Simulation summary

trigonal In2VTe4 [#164] by r²SCAN+rVV10 -> theoretical density 5.69 g/cm^3, energy relative to the most stable decomposition products -5 meV/atom, E_coh 3.38 eV per atom
bridgmanite (magnesium metasilicate) [#62] by DFT (r2SCAN) -> bulk elastic modulus 257 GPa; vs experiment: bulk modulus 261 GPa (perovskite, powder, 300 K, Birch-Murnaghan fit to XRD P-V-T data)